{"compound": "post-aragonite CaCO₃", "space_group": "Pmmn", "method": "r2SCAN meta-GGA", "atomic volume [Å³ per atom]": 10.6, "measured": "CaCO3 (R-3c): volume = 12.22 Å³/atom (diffraction)"}
{"compound": "Hf₄Ti₂SiGe₃", "space_group": "Amm2", "method": "MACE-MPA-0 (machine-learned potential)", "atomic volume [Å³ per atom]": 17.7}
{"compound": "HfZrGa₂", "space_group": "I4̄m2", "method": "r2SCAN meta-GGA", "remark": "doubtful: the cell may not be fully relaxed", "atomic volume [Å³ per atom]": 18.7}
{"compound": "V3Si4C7", "space_group": "R3m", "system": "at 7.5 GPa", "method": "r2SCAN meta-GGA", "atomic volume [Å³ per atom]": 10.5}